Calculated properties

GGA-PBEsol predicts that NiPd₂CoGe₈ (C2, No. 5) has a N(E) within ~0.4 eV of EF of 0.360 states/eV per atom and an enthalpy of mixing ΔH_mix from the C2 end members Co₃NiGe₈ and Pd₃NiGe₈ of 18.91 meV per atom.

GGA-PBEsol gives IrCaB (C2/m, No. 12) a N(E) within ~0.4 eV of EF of 0.291 states/eV per atom.

GGA-PBEsol predicts that Pt substituting for Cu in Au2CuSn3 (P21/m) (1 in 4) has a N(E) within ~0.4 eV of EF of 0.350 states/eV per atom.

HSE predicts that Sr2PtAuN (P4/mmm) has a N(E) within ~0.4 eV of EF of 0.351 states/eV per atom.

HSE03 gives a neutral Yb interstitial in YbPdBi (F-43m) (24-atom cell) (remark: doubtful) a N(E) within ~0.4 eV of EF of 1.016 states/eV per atom.

GGA-PBEsol predicts that Ta₂Be₁₇ (R3̄m, No. 166) has a N(E) within ~0.4 eV of EF of 0.174 states/eV per atom.

r²SCAN gives orthorhombic VLaO₃ (remark: not the ground state) a N(E) within ~0.4 eV of EF of 0.353 states/eV per atom, a near-EF spin polarization of 99.94 % and a highest spin moment of any atom of 1.790 Bohr magnetons. As measured, it has an ordered moment of 1.3 μB (distorted perovskite, for V, neutron scattering).

r²SCAN+rVV10 gives Ni₄MnSi₅Ge (Cm, No. 8) a N(E) within ~0.4 eV of EF of 0.341 states/eV per atom, a near-EF spin polarization of -10.40 % and a highest spin moment of any atom of 4.020 Bohr magnetons.

r²SCAN-L gives Sn₆S₅ (C2/m, No. 12) a N(E) within ~0.4 eV of EF of 0.277 states/eV per atom.

optB88-vdW gives a neutral Te-site vacancy in ZrHfCTe (P6₃mc, No. 186) (cell size N_atoms = 32) a N(E) within ~0.4 eV of EF of 0.335 states/eV per atom.

HSE gives Mo₂TiZr₃N₆ (C2/m, No. 12) a N(E) within ~0.4 eV of EF of 0.277 states/eV per atom.

GGA-PBEsol gives a neutral C vacancy in Ti4C2AsSe (P-6m2) (32-atom cell) a N(E) within ~0.4 eV of EF of 0.483 states/eV per atom.

rev-vdW-DF2 gives V3GaN (Cmcm) a N(E) within ~0.4 eV of EF of 0.760 states/eV per atom.

GGA-PBEsol gives IrRb₃O₄ (I4/mmm, No. 139) a N(E) within ~0.4 eV of EF of 0.402 states/eV per atom, a near-EF spin polarization of 88.17 % and a highest spin moment of any atom of 0.747 Bohr magnetons.

HSE predicts that a substitutional Li impurity at the Zn site in Zn₄CuIr₃ (I4/mmm, No. 139) (12.5% Li doping) has a N(E) within ~0.4 eV of EF of 0.330 states/eV per atom.

HSE predicts that a neutral V vacancy in TaVB3 (Cmcm) (50-atom cell) has a N(E) within ~0.4 eV of EF of 0.226 states/eV per atom.

r²SCAN gives a neutral Mg-site vacancy (11-fold site) in AgRhMg₅ (P4/mmm, No. 123) (cell size N_atoms = 28) a N(E) within ~0.4 eV of EF of 0.374 states/eV per atom.

r²SCAN gives Sn₃AlAg₁₂ (P4/mmm, No. 123) (remark: doubtful) a N(E) within ~0.4 eV of EF of 0.263 states/eV per atom.

MS0 gives a neutral Ga antisite on the Ru site in Ga₂RuSc₄Mg (R3̄m, No. 166) (cell size N_atoms = 32) a N(E) within ~0.4 eV of EF of 0.407 states/eV per atom.

HSEsol predicts that a substitutional Bi impurity at the Al site in NiAs-type AlAs (12.5% Bi doping) has a N(E) within ~0.4 eV of EF of 0.146 states/eV per atom.

GGA-PBEsol predicts that Bi₃Te₂Se₂ (C2/m, No. 12) has a N(E) within ~0.4 eV of EF of 0.369 states/eV per atom, a VRH shear modulus G of 10.57 GPa, an isotropic Young's modulus in the Voigt–Reuss–Hill (VRH) scheme of 28.51 GPa and a Poisson's ratio (Hill) of 0.349.

HSE predicts that a substitutional Ni impurity at the Cu site (site 1 of 2) in In₂Cu₂PdPtZr₂ (P4̄m2, No. 115) (on 1 of 8 sublattice sites) has a N(E) within ~0.4 eV of EF of 0.339 states/eV per atom.

GGA-PBEsol gives a substitutional Co impurity at the Fe site in Al₃FeSi₂ (I4cm, No. 108) (on 1 of 4 sublattice sites) a N(E) within ~0.4 eV of EF of 0.248 states/eV per atom.

r²SCAN predicts that Sn₄Pd₅Ag₃Zr₄ (P4̄3m, No. 215) has a N(E) within ~0.4 eV of EF of 0.320 states/eV per atom.

DFT-LDA gives Cu₂Ag₈Mn (C2/m, No. 12) a N(E) within ~0.4 eV of EF of 0.324 states/eV per atom, a near-EF spin polarization of -16.66 % and a highest spin moment of any atom of 3.910 Bohr magnetons.

DFT-LDA predicts that Pt₄BaB₄ (I4/m, No. 87) has a N(E) within ~0.4 eV of EF of 0.235 states/eV per atom.

GGA-PBEsol predicts that NiV₄Ta (Cmmm, No. 65) has a N(E) within ~0.4 eV of EF of 1.172 states/eV per atom.

r²SCAN+SOC predicts that Ag substituting for Ru (next to 6 Cu and 6 Ru) in Ru2Ni2Cu3 (R3m) (25% Ag) has a N(E) within ~0.4 eV of EF of 0.903 states/eV per atom.

GGA-PBEsol predicts that a substitutional Li impurity at the Pd site in Pd₃Mg₄ (R3̄, No. 148) (on 1 of 12 sublattice sites) (remark: doubtful) has a N(E) within ~0.4 eV of EF of 0.381 states/eV per atom.

SOGGA predicts that InCo₃Sc₂ (P6₃/mmc, No. 194) has a N(E) within ~0.4 eV of EF of 1.074 states/eV per atom, a near-EF spin polarization of -37.72 % and a highest spin moment of any atom of 0.809 Bohr magnetons.

HSE predicts that a neutral Y-site vacancy in AlGaAu₂Y (P4/nmm, No. 129) (cell size N_atoms = 30) has a N(E) within ~0.4 eV of EF of 0.362 states/eV per atom.

GGA-PBEsol predicts that Br substituting for S in ZrPS (C2/m) (1 in 10) has a N(E) within ~0.4 eV of EF of 0.160 states/eV per atom.